Computed values

formula	space group	system	measured	theory	result
LaMn3Ni2	#191	-	volume = 17.10 Å³/atom (diffraction)	DFT-r2SCAN	volume 16.5 Å³ per atom
Cr3Mn4C3	#186	non-spin-polarized	-	DFT-PBE	density 7.55 g/cm³; cohesive energy 5.24 eV/atom; states at Fermi level 0.94 per eV per atom
PaUO5	#51	-	-	DFT-r2SCAN	largest atomic moment 0.88 μB; magnetisation 0.00 T; lead of parallel spins over the best other order -8 meV per magnetic atom
spinel ZnCr2S4	#227	-	saturation moment per atom = 0.8571 μB (single crystal, in a saturating field, 1.5 K, pulsed-field magnetisation)	r²SCAN+rVV10	net magnetic moment 0.86 μB per atom
MnCo6	R-3	-	-	DFT-r2SCAN	volume 11.2 Å³ per atom
K3AgCu2O6	#2	-	-	r²SCAN+rVV10	formation energy -1.05 eV per atom
NaAgO2	#15	-	-	DFT-r2SCAN	formation energy -0.75 eV per atom
CuNiO2	#166	-	-	DFT-r2SCAN	largest atomic moment 1.08 μB; magnetisation 0.28 T; size of the spin polarisation at Fermi level 100 %; lead of parallel spins over the best other order 24 meV per magnetic atom
Ruddlesden-Popper SrLa2Al2O7	-	-	-	DFT-r2SCAN	formation energy -3.52 eV per atom
LiB6S3	#148	-	-	DFT-PBE	density 2.39 g/cm³; cohesive energy 5.23 eV/atom
Na3As	#185	-	-	HSEsol	net magnetic moment 0.00 μB per atom
GaHfTaO6	#149	-	-	DFT-r2SCAN	electronic permittivity by r2SCAN 4.64